Computed values

DFT (r2SCAN) predicts that pyrite-type RuS2 in Pa-3 (+1.5% biaxial strain in the (001) plane) has a computed band gap E_g of 0.91 eV. In experiments on unstrained RuS2 (laurite, Pa-3), the band gap is 1.4 eV (approximate value).

DFT (r2SCAN) gives monoclinic ordered PbSe₀.₅Te₀.₅ in Pm (+3% biaxial strain in the (010) plane) (remark: doubtful) an elastic strain energy of 10.10 meV/atom.

DFT-PBEsol predicts that antifluorite dilithium selenide has a static k value of 7.8.

DFT-PBE gives cubic CrVF₆Cl₂ in Fm3̄m a near-Fermi-level density of states (DOS, window half-width ≈ 0.2 eV) of 1.201 states/eV per atom, a spin polarization P close to the Fermi level of 99.86 % and a maximum local spin moment of 3.020 Bohr magnetons.

DFT-PBE predicts that tetragonal Ca₃Cu₂O₄Cl₂ in I4/mmm (+1% biaxial strain in the (001) plane, other dimensions held) (remark: doubtful) has a near-Fermi-level density of states (DOS, window half-width ≈ 0.4 eV) of 0.154 states/eV per atom.

DFT-PBEsol predicts that monoclinic Bi₂Sb₂SeTe₅ in Pm has a computed E_g^dir of 0.442 eV.

SevenNet-l3i5 (machine-learned potential) predicts that Si7Ge in P-43m has a K_0 of 90 GPa.

DFT-PBEsol predicts that trigonal RuCo₂ in P3̄m1 (remark: not the ground state) has a near-Fermi-level density of states (DOS, window half-width ≈ 0.2 eV) of 1.424 states/eV per atom, an average Fermi velocity of 3.306 10⁵ m/s, a spin polarization P close to the Fermi level of -22.83 %, a maximum local spin moment of 1.348 Bohr magnetons, a direction-averaged ω_p of 7.411 eV and a basal-plane Drude plasma energy ħω_p of 7.777 eV.

SevenNet-l3i5 (machine-learned potential) predicts that a 2D form of ordered Mo₀.₂₅W₀.₇₅Se₂ (+3% biaxial strain in its plane) has an elastic strain energy of 23.37 meV/atom and an average in-plane stress (tensile positive) of 3.698 N/m.

DFT-PBE gives tetragonal Ba₂SnPbO₆ in P4/mmm an enthalpy of formation of -1.93 eV atom⁻¹.

CHGNet 0.3.0 (machine-learned potential) predicts that WNbCo6 in P-6m2 (at 20 GPa) has a volume of 10.9 Å^3/atom.

MACE-MPA-0 (machine-learned potential) gives Ti2Ta2Ru5Al in Amm2 a K_0 of 245 GPa.

PBE+D3(BJ) gives Bi2Sb2Se3Te3 in R3m (-1% uniaxial strain along [1-100]) an avg. transverse strain ε_T of 0.332 %.

DFT (LDA) predicts that rhombohedral HfSiC₂ in R3m has a volume of 12.7 Å^3/atom.

DFT-PBE predicts that orthorhombic iron monoboride in Cmcm has a calculated density of 6.916 g/cm^3, a mean nearest-neighbour (NN) spacing of 1.971 Å, a unit-cell edge length a of 2.890 Å, a unit-cell edge length b of 7.516 Å, a lattice parameter c of 2.947 Å and a mean distance between the iron site and the 7 closest atoms of 2.144 Å. As measured, FeB (Cmcm) has a = 2.951, b = 7.564, c = 2.953 Å (powder, X-ray diffraction, on the paper's own axes). As measured, FeB (Pnma) has a density of 6.71 g/cm³ (X-ray density).

PET-MAD-S 1.6 (machine-learned potential) gives rhombohedral ordered CdS₀.₅Se₀.₅ in R3̄m a volume of 21.5 Å^3/atom.